| crystal | space group | case | observed | theory | remark | result |
|---|---|---|---|---|---|---|
| LiMgAuSe2 | #49 | - | - | SevenNet-l3i5 (machine-learned potential) | - | mean atomic volume 23 Å^3/atom |
| ZrSc3Mo6Cr2 | #160 | - | - | r2SCAN | - | density of states within about 0.4 eV of the Fermi energy 0.966 states/eV per atom |
| NbTi3C2N2 | #139 | - | - | HISS | - | density of states within about 0.2 eV of the Fermi energy 0.249 states/eV per atom |
| Ti2Sn | #194 | - | - | r2SCAN+SOC | doubtful: the average over energy may be far from the value at the Fermi level itself, and can even change the other way | density of states within about 0.2 eV of the Fermi energy 0.472 states/eV per atom |
| chalcopyrite AgTlSe2 | #122 | - | - | PBEsol | - | G_Hill 12.86 GPa; Young's modulus (Voigt–Reuss–Hill average) 35.52 GPa; elastic constant C11 58.57 GPa; elastic constant C12 45.17 GPa; elastic constant C13 44.97 GPa; elastic constant C33 59.72 GPa |
| Sc3S2 | #166 | -1.2% uniaxial deformation along [0001] | - | r2SCAN | - | avg. transverse strain ε_T 0.387 % |
| La6Ga2NO | #225 | - | - | PET-OMAD-S (machine-learned potential) | - | lowest q = 0 optical phonon frequency ν_opt (minus sign if imaginary) -36.53 cm^-1 |
| CaGa2SiPN3 | #8 | - | - | SevenNet-0 (machine-learned potential) | - | G_Hill 27.72 GPa; Young's modulus (Voigt–Reuss–Hill average) 75.26 GPa; maximum phonon frequency at Γ (simulation cell) 707.4 cm^-1; ν_VRH 0.357; longitudinal sound speed in the polycrystalline material 5.553 km/s; transverse sound velocity v_t of the polycrystalline aggregate 2.617 km/s |
| Al4C2SSe | #82 | under +1.8% shear between [100] and [001] | - | PET-OMat-S (machine-learned potential) | - | strain energy 1.484 meV per atom; tangential stress 1.645 GPa |
| Ta2GeSi3 | Amm2 | - | - | MS-PBEl | - | ΔH_f -0.3 eV per atom |
| Ga3P2Sb | I-4m2 | at 6 GPa | - | r2SCAN | - | mean atomic volume 21 Å^3/atom |
| SrAgIBr5 | #1 | - | - | PBEsol | - | longitudinal sound speed in the polycrystalline material 1.984 km/s; transverse sound velocity v_t of the polycrystalline aggregate 1.023 km/s; θ_D from the mean sound velocity 102.8 K |
| antiperovskite Ca3SnO | Pm-3m | +0.75% biaxial strain in the (110) plane | - | optPBE-vdW | without LO-TO splitting | maximum zone-center phonon frequency (no LO-TO splitting) 289 cm^-1 |
| Ir4NiSi2 | #166 | (0001) plane strained biaxially by +4.5%, remaining dimensions unchanged | - | PET-OMAD-S (machine-learned potential) | - | strain energy 90.08 meV per atom; average in-plane stress (σ_xx + σ_yy)/2 (tensile > 0) 21.22 GPa |
| Sb2S2Se | #166 | - | - | rVV10 | doubtful: the gap is so narrow that the bands may be inverted | directionally averaged hole effective mass (harmonic mean) 0.343 mₑ |
| L12 MnNi3 | #221 | - | volume 11.60 Å³/atom (diffraction) | MEAM (force field) | - | mean atomic volume 11 Å^3/atom |